First-principles data

crystal & symmetry & system & experimental value & theory & remark & result \\
\hline
Sc-Co compound Sc5Co & C2/m & biaxially strained by +0.5% in the (001) plane & - & vdW-DF & - & density of states within about 0.2 eV of the Fermi level 1.354 states/eV per atom \\
ordered Ba0.5Sr0.5Si2 & P6/mmm & same cell size and shape as BaCaSi4 & - & OFR2 & - & density of states within about 0.4 eV of the Fermi level 0.495 states/eV per atom \\
chromium indium fluoride CrInF6 & R-3 & - & - & RS-DDH & - & net magnetic moment 0.38 μB per atom \\
tantalum platinum silicide TaPtSi & Pnma & biaxially strained by +1.5% in the (001) plane & - & r²SCAN+D3(BJ)-ATM+SOC & - & volume 15.2 Å³ per atom \\
scandium bismuth oxide ScBiO3 & P-1 & - & ScBiO3 (C2): volume = 13.73 Å³/atom (diffraction) & DFT-r2SCAN & - & volume 14.7 Å³ per atom \\
barium copper cadmium telluride Ba2Cu2Cd2Te5 & C2/m & - & - & DFT-HSE06 & - & density 5.976 g/cm³; mean distance to the nearest neighbour 2.841 Å; lattice constant a 15.81 Å; lattice constant b 4.600 Å; lattice constant c 10.50 Å; β of the conventional cell 113.1 ° \\
tantalum carbide Ta3C4 & Immm & - & - & r²SCAN+rVV10 & doubtful: the cell's symmetry or starting geometry may have kept it from a lower structure & density of states within about 0.2 eV of the Fermi level 0.373 states/eV per atom \\
ordered BaMg2Zn0.5Cd0.5Ni & P4mm & same cell size and shape as Ba2Mg4Au2ZnCd & - & DFT-PBEsol & doubtful & density of states within about 0.4 eV of the Fermi level 0.691 states/eV per atom \\
C20H8Cl2Mn2O8S2 & P-1 & - & - & DFT (LDA) & - & theoretical band gap 1.95 eV \\
tetragonal perovskite strontium hafnate & - & uniaxially strained by +1.5% along [110] & - & SCAN+rVV10 & - & volume 13.5 Å³ per atom \\
BeHg4Se5 & I-4 & -0.8% biaxial strain in the (100) plane & - & DFT-HSE06 & - & theoretical smallest direct gap 0.586 eV \\
lanthanum bismuth oxide La2BiO2 & I4/mmm & - & - & DFT-r2SCAN & - & volume 23.6 Å³ per atom \\
C10H8Br2F2N2Pd & P-1 & 0.5 GPa & - & rev-vdW-DF2 & doubtful & hole mass (harmonic mean over directions) 2.882 m_e \\
Y-Au-Hg compound Y4AuHg & P4/mmm & same cell size and shape as Y4AuZn & - & DFT-PBEsol & - & density of states within about 0.2 eV of the Fermi level 1.747 states/eV per atom; shear modulus (Hill average) 21.42 GPa; Young's modulus (Hill average) 57.92 GPa; elastic constant C11 90.84 GPa; elastic constant C12 57.93 GPa; elastic constant C13 58.64 GPa \\
Mg-Hf-Ag compound Mg4HfAg5 & P4/mmm & - & - & TM & - & reflectance at 589 nm 62.84 %; refractive index at 589 nm 2.366; extinction coefficient at 589 nm 3.761; refractive index at 193 nm 0.853; extinction coefficient at 193 nm 1.386 \\
N2OTaY & P4mm & - & - & BEEF-vdW & - & elastic constant C11 213.1 GPa; elastic constant C12 97.02 GPa; elastic constant C13 66.96 GPa; elastic constant C33 59.67 GPa; elastic constant C44 -39.93 GPa \\
Lu3NbO7 & Pnma & - & - & HSEsol & - & transverse speed of sound in a polycrystal 3.146 km/s; elastic Debye temperature 449.7 K \\
Al2CS & I-42d & - & - & DFT-r2SCAN & - & mean electron effective mass 0.32 electron masses \\
chalcopyrite ZnGeP2 & I-42d & -0.5% biaxial strain in the (110) plane & unstrained ZnGeP2 (chalcopyrite, I-42d): smallest direct gap = 2.37 eV (298 K) & revM06 & - & theoretical smallest direct gap 3.251 eV \\
trizinc diantimonide & C2/m & biaxially strained by -1.2% in the (010) plane & - & DFT-PBEsol & - & density of states within about 0.2 eV of the Fermi level 0.049 states/eV per atom; energy relative to the unstrained cell 2.349 meV/atom; mean in-plane stress, positive in tension -1.177 GPa \\
Cr-Fe-Pt compound CrFe2Pt & I-4m2 & - & - & DFT (LDA) & doubtful; without LO-TO splitting & highest zone-center phonon frequency 273 cm⁻¹ \\
Ti-V-Rh compound TiVRh & P2/c & 10 GPa & - & DFT-PBEsol & - & density of states within about 0.4 eV of the Fermi level 0.981 states/eV per atom \\
PdNi2In & P4/mmm & - & - & v2-sregTM & - & net magnetic moment 0.19 μB per atom \\
GeSi5Ti3 & C2 & - & - & DFT-HSE06 & - & density of states within about 0.2 eV of the Fermi level 0.324 states/eV per atom \\
CoNi4Ag3 & Cmmm & - & - & r²SCAN+rVV10 & doubtful: it includes the strain energy of another functional's geometry & formation energy 0.31 eV per atom \\
SnCl2F & I4/mmm & - & - & DFT-HSE06 & - & theoretical band gap 2.27 eV \\
lanthanum manganite & Pm-3m & - & LaMnO3 (Pnma): volume = 12.12 Å³/atom (diffraction) & DFT-PBEsol & - & volume 11.4 Å³ per atom \\
rubidium silver carbide RbAgC2 & P4/mmm & - & - & SOGGA11 & doubtful: it relaxed to a cell whose proportions differ from the given one's by over 8% & shear modulus (Hill average) 9.41 GPa; Young's modulus (Hill average) 24.23 GPa; elastic constant C11 20.26 GPa; elastic constant C12 5.22 GPa; elastic constant C13 1.88 GPa \\
manganese oxide Mn8O & Fm-3m & - & - & DFT-r2SCAN & doubtful: the cell isn't fully relaxed & density of states within about 0.2 eV of the Fermi level 0.864 states/eV per atom; spin polarisation near the Fermi level -61.34 %; largest spin moment on one atom 3.865 μB \\
V-W-Fe compound VWFe4 & F-43m & - & - & DFT-PBEsol & - & lowest optical phonon at the zone centre (negative if imaginary) 54.20 cm⁻¹ \\
NOZr3 & R-3 & - & - & MS-B86bl & doubtful: it includes the strain energy of another functional's geometry & formation energy -1.73 eV per atom \\
germanium tetrabromide & C2/c & - & - & rev-vdW-DF2 & doubtful & hole mass (harmonic mean over directions) 3.453 m_e \\